Simulation summary

| Compound | Space group | System | Method | Calculated bandgap energy [eV] | expt. |
|---|---|---|---|---|---|
| Mg-Rh-Ni compound Mg4RhNi | P4/mmm | (110) face, 11.0 Å film | HSEsol | 0.00 | - |
| Rh-Pt-Pd compound RhPt2Pd8 | C2/m | (001) face, 5.9 Å film | HSE06 hybrid DFT | 0.00 | - |
| In2B2As3Sb | P1 | - | LDA+SOC | 0.00 | - |
| Ga6PAs5 | C2 | (100) face, 11.9 Å film | HSE12 | 1.80 | - |
| Ti-Mo-Al compound Ti3Mo3Al2 | R32 | (10-10) face, 8.1 Å film | GGA-PBEsol | 0.00 | - |
| SrRuOsO6 (strontium ruthenium osmium oxide) | P312 | (11-20) face, 5.3 Å film | HSE06 hybrid DFT | 1.64 | - |
| Zr-Ni compound Zr3Ni | Cmcm | (110) face, 12.3 Å film | HSEsol | 0.00 | - |
| Y-Rh-In compound Y2Rh2In | Immm | (010) face, 11.6 Å film | vdW-DF3-opt1 | 0.00 | - |
| Ir-Co-Al compound IrCo2Al | P4/mmm | (110) face, 5.5 Å film | PBEsol+DMFT | 0.00 | - |
| CuAlBr4 (copper aluminum bromide) | C2 | - | GGA-PBEsol | 2.43 | CuAlBr4 (P-42c): optical gap 4.39 eV (powder, diffuse reflectance onset) |
| Au-Cu-In compound Au6CuIn2 | P42/mnm | (001) face, 4.0 Å film | HISS | 0.00 | - |
| Lu5ScIn2O (lutetium scandium indium oxide) | I4mm | - | GGA-PBEsol | 0.00 | - |
| KAgF5 | C2/m | (100) surface, 4.2 Å film | r2SCAN+D3(BJ) | 0.00 | - |
| Cr3CoTe8 (chromium cobalt telluride) | C2/m | - | HSE12s | 0.00 | - |
| InGaP2 (indium gallium phosphide) | Cm | (010) face, 8.0 Å film | r2SCAN+SOC | 1.57 | bulk InGaP2 (alloy, F-43m): band gap 1.9 eV (295 K) |
| Sc2Pt2Ga | Immm | - | HISS+SOC | 0.00 | - |
| AlIn4GaP4As2 | Cm | - | MVS | 1.88 | - |
| Sr-Pt-Al compound SrPtAl3 | Fmm2 | - | BLYP | 0.00 | - |
| Pd-In compound Pd2In | Pnma | (001) face, 8.2 Å film | HSE06 hybrid DFT | 0.00 | - |
| rocksaline MgMoN2 | - | (11-20) face, 7.2 Å film | r2SCAN meta-GGA | 0.23 | - |
| Sc2Ag2HfZrS8 | C2/m | - | HSE06 hybrid DFT | 1.50 | - |
| CaBiO3 | P21/c | (010) surface, 6.0 Å film | HISS | 2.65 | - |
| MgZrO3 (magnesium zirconium oxide) | R3c | - | SG4 | 4.76 | - |
| Y-Au-Ga compound Y3Au4Ga2 | C2/m | - | HISS+SOC | 0.00 | - |